DFT results

| Crystal | Space group | System | expt. | Method | Result |
|---|---|---|---|---|---|
| monoclinic NaSO2 | P2/c | - | formation enthalpy -1232 kJ/mol for Na2S2O4 (298.15 K, evaluated thermochemical data) | r2SCAN+rVV10 | formation energy from the elements -1.57 eV per atom |
| orthorhombic VO (vanadium monoxide) | Pmmn | element: V | - | PBEsol+U+V | average Hubbard interaction ⟨U⟩ by the linear-response (LR) method 5.88 eV; metal–ligand Hubbard ⟨V⟩ (LR) 0.70 eV; fraction of d character at the top of the valence band in PBEsol+U+V 76 % |
| trigonal magnesium hafnium fluoride (MgHfF6) | P312 | - | - | PBE0 | calculated E_gap 10.75 eV |
| cubic lithium niobium selenide (Li3NbSe4) | P-43m | - | - | PBE | K_0 10 GPa |